Simulation summary

[HSE06] Ba2GeN2 (space group Cmce, #64): calculated band gap = 0.00 eV
[r²SCAN+rVV10] BaZnBiF (space group P4/nmm, #129): calculated band gap = 0.00 eV
[r²SCAN+U] SrCu2F6 (space group C2/m, #12): calculated band gap = 3.04 eV
[HSE06] Sr2CuAs2 (space group C2/m, #12): calculated band gap = 0.31 eV
[HSE06] CsCdMnCl6 (space group C2, #5): calculated band gap = 2.04 eV
[HSE06] AgTiTeO6 (space group C2/c): calculated band gap = 1.90 eV
[r²SCAN] HfZrPd2 (space group P4/mmm): calculated band gap = 0.00 eV
[HSE06] C18H16FNO (space group P21): calculated band gap = 4.07 eV
[HSE06] CaFeOSe (space group Pnma, #62): calculated band gap = 3.05 eV; vs measured: optical gap 1.83 eV (taking the gap as indirect, at room temperature, by optical absorption, on a single crystal)
[HSE06] La2Ti3O9 (space group P63/m, #176): calculated band gap = 5.55 eV
[HSE06] Tl2CrBr4 (space group I4/mmm): calculated band gap = 0.17 eV
[HSE06] CsPb(CO3)2 (space group C2/c, #15): calculated band gap = 0.00 eV
[HSE06] Sr3MnRuO7 (space group I4mm, #107): calculated band gap = 0.00 eV
[r²SCAN] Fe7Ge3 (space group C2/m, #12): calculated band gap = 0.00 eV
[HSE06] Hg2I3Cl (space group Pmm2): calculated band gap = 1.87 eV
[HSE06] Cu2O(SO4) (space group Pnnm, #58): calculated band gap = 2.86 eV
[HSE06] Hf2ZrPd4Sb4 (space group I-42m): calculated band gap = 0.94 eV
[r²SCAN+rVV10] FrLuZnTe3 (space group Cmcm): calculated band gap = 1.66 eV
[HSE06] MnAs4S7 (space group C2/m, #12): calculated band gap = 1.11 eV
[HSE06] MnSnF4 (space group C2, #5): calculated band gap = 4.54 eV
[HSE06] In2Se2S (space group C2/m, #12): calculated band gap = 1.99 eV
[r²SCAN] AgInTeS4 (space group Imma, #74): calculated band gap = 0.86 eV
[HSE06] MnRuIrSi (space group F-43m, #216): calculated band gap = 0.00 eV
[r²SCAN] Ti2IrZn (space group Cmcm, #63): calculated band gap = 0.00 eV